{"formula": "6H-SiC", "case": "uniaxially strained by -1.5% along [0001]", "experimental value": "unstrained SiC (6-layer polytype, P63mc): volume = 10.36 Å³/atom (diffraction)", "xc": "GGA-PBEsol", "volume [Å³ per atom]": 10.3}
{"formula": "TiPtSi", "sg": "F-43m", "xc": "r²SCAN", "volume [Å³ per atom]": 16.9}
{"formula": "PdAu7", "sg": "Cmmm", "case": "-3% uniaxial strain along [100]", "xc": "WC", "volume [Å³ per atom]": 17.0}
{"formula": "wurtzite CdS", "sg": "P63mc", "experimental value": "volume = 25.12 Å³/atom (diffraction)", "xc": "LDA", "volume [Å³ per atom]": 23.7}
{"formula": "MgGeN2", "sg": "Ima2", "xc": "GGA-PBE", "volume [Å³ per atom]": 13.8}
{"formula": "phenacite-type Ge3N4", "xc": "PET-MAD-S 1.6 (machine-learned potential)", "volume [Å³ per atom]": 12.3}
{"formula": "GaSb", "xc": "GGA-PBE", "volume [Å³ per atom]": 30.0}
{"formula": "rhombohedral BaTiO3", "sg": "R3m", "experimental value": "volume = 12.84 Å³/atom (diffraction)", "xc": "GGA-PBEsol", "volume [Å³ per atom]": 12.9}